Computed values

Within Stillinger-Weber (force field), ordered Hg₀.₂₅Zn₀.₇₅Te₀.₅Se₀.₅ (Cm) is found to have a bulk modulus of 66 GPa.
perovskite CaSnO₃ (001) (5.6 Å film) was studied in LDA, where its electron affinity equals 3.62 eV.
Within LDA, InGaO₃ (R32) is found to have an electron effective mass of 0.16 electron masses.
Within SevenNet-0 (machine-learned potential), CeNi2GaAs (Fmm2) is found to have a volume of 16.8 Å³ per atom.
C14 ScOs₂ was studied in r2SCAN, where its lattice constant a equals 5.163 Å, its lattice constant c equals 8.583 Å, its density equals 14.26 g/cm³, its mean distance to the nearest neighbour equals 2.692 Å and its shortest distance between two atoms equals 2.487 Å. In the lab, it shows a = 5.179, c = 8.484 Å (hexagonal Laves C14, MgZn2-type, 300 K, powder XRD).
ordered W₀.₇₅Mo₀.₂₅O₃ (Cm) was studied in r2SCAN, where its formation energy equals -2.26 eV per atom.
TaW₂Mo₂ (Fmm2) was studied in EAM (force field), where its bulk modulus equals 267 GPa.
Within PBEsol, a 2D form of NbMoWS₆ (P1) (2 layers) is found to have a work function of 6.09 eV.
ordered ZnS₀.₈Se₀.₂ (010) (Cm) (7.7 Å film) was studied in Stillinger-Weber (force field), where its surface energy equals 1.12 J/m².
ordered HgS₀.₅Se₀.₅ (112̄0) (P3m1) (6.4 Å film) was studied in PET-OMAD-S (machine-learned potential), where its surface energy equals 0.18 J/m².
A neutral Sb vacancy defect in InAlNSb (R3m) (28-atom cell, from the pure elements) was studied in LDA (remark: doubtful: it includes the strain energy of another functional's geometry), where its formation energy equals 1.18 eV.
Within PBE+D3(BJ), a neutral W-on-Mo antisite (site 2 of 2) in WMoS3Te (P3m1) (48-atom cell) is found to have a computed gap between filled and empty levels of 0.000 eV.
Within PBE, ordered Ga₀.₈Al₀.₂P (100) (Imm2) (3.9 Å film) is found to have a mean distance to the nearest neighbour of 2.304 Å, a distance between the film's outermost nuclei of 2.350 Å and a shortest distance between two atoms of 2.303 Å.
Within LDA, a neutral Mo interstitial in TaMo₂ReS₈ (Pmm2) (24-atom cell) is found to have a largest spin moment on one atom of 0.000 μB.
Within LDA, In₃PAs₂ (100) (C2) (12.6 Å film) is found to have a mean distance to the nearest neighbour of 2.543 Å, a distance between the film's outermost nuclei of 11.19 Å and a shortest distance between two atoms of 2.493 Å.
Within LDA, a sheet of Pt3Se4S2 (R3) (1 layer) (remark: doubtful) is found to have an electron affinity of 4.39 eV.
Within WC, MgCd₂Te₃ (112̄0) (P3m1) (9.3 Å film) is found to have an electron affinity of 3.87 eV.
Within MACE-MPA-0+D3(BJ) (machine-learned potential), a neutral S-on-Se antisite defect in Cd₃S₂Se (P3m1) (24-atom cell, from the pure elements) is found to have a formation energy of -0.27 eV.
BaCdSbF (P4/nmm) was studied in PBEsol, where its volume equals 24.9 Å³ per atom. In the lab, BaCdSbF (P4/nmm) shows a volume of 25.53 Å³/atom (200 K, diffraction).
A neutral Sn vacancy defect (site 2 of 4) in Sn₂SiGe₃ (P3m1) (36-atom cell) was studied in PBEsol, where its computed gap between filled and empty levels equals 0.000 eV.
Within PBE+D3(BJ), the (0001) surface of α-quartz SiO2 (P3221) (5.5 Å film) is found to have a surface energy of 2.40 J/m². Experiment gives SiO2 (quartz, P3121) a mean surface energy of 0.78 J/m² (powder).
Within PET-OMAD-S (machine-learned potential), In4AlP5 (I-4) is found to have a formation energy of -0.27 eV per atom.
Within optB88-vdW, cubic Mg₂Sn (111) (7.8 Å film) is found to have a surface energy of 0.59 J/m².
A neutral Se vacancy (next to 3 W) in WSnS2Se2 (P3m1) (24-atom cell) was studied in rev-vdW-DF2, where its mean outward shift of the defect site's first shell of neighbours equals -0.021 Å and its largest shift of a host atom equals 0.316 Å.
Within PBE, substitutional Br on the Te site in rocksalt InTe (1 in 16) is found to have a density of states within about 0.4 eV of the Fermi level of 0.481 states/eV per atom.
A neutral Bi-on-Pd antisite defect in HfPdBi (I4mm) (27-atom cell) was studied in PBE, where its density of states within about 0.4 eV of the Fermi level equals 0.585 states/eV per atom.
Substitutional N on the O site (next to 2 Sc) in ScPb₂NbO₆ (Amm2) (8.33% N) was studied in PBEsol, where its net spin moment of the cell equals 0.943 μB and its largest spin moment on one atom equals 0.417 μB.
CuPt-ordered In₀.₅Ga₀.₅As (112̄0) (R3m) (10.4 Å film) was studied in HSE03, where its ionization energy equals 5.16 eV.
ordered In₀.₂Al₀.₂Ga₀.₆Sb (Pm) was studied in PET-OMat-S (machine-learned potential), where its formation energy equals -0.12 eV per atom.
Within rev-vdW-DF2, a 2D form of SnPtSe₄ (P2/m) (2 layers) is found to have an ionization energy of 5.59 eV.
Within SevenNet-l3i5 (machine-learned potential), the (100) surface of neighborite (NaMgF₃) (5.5 Å film) is found to have a surface energy of 0.55 J/m².
Substitutional Ag on the Sr site in SrMgSe₂ (R3̄m) (under -1.5% of biaxial strain in the (0001) plane ({111} on the underlying cubic axes), 1 in 7) was studied in PBEsol+D3 (remark: doubtful), where its net spin moment of the cell equals 0.036 μB and its largest spin moment on one atom equals 0.005 μB.